DFT results

With DFT (LDA), we obtain for trigonal VHfSSe3 [#156] (+2% [11-20] uniaxial strain) a net moment of 0.16 μB per atom.
Calculations on B2 NiMn [#221] (-1.5% [111] uniaxial strain) with MEAM (force field) yield a volume of 11.6 Å³ per atom. Experimentally, unstrained NiMn (Pm-3m) has a volume of 13.23 Å³/atom (diffraction).
With DFT-PBE, we obtain for tetragonal TiWRuCu [#99] a lattice constant a of 3.143 Å, a lattice constant c of 5.917 Å, a density of 11.26 g/cm³ and a mean distance to the nearest neighbour of 2.609 Å.
Calculations on orthorhombic ordered Hf0.5Ti0.5NbSi2 [#47] with rev-vdW-DF2 yield an energy of formation of -0.39 eV per atom.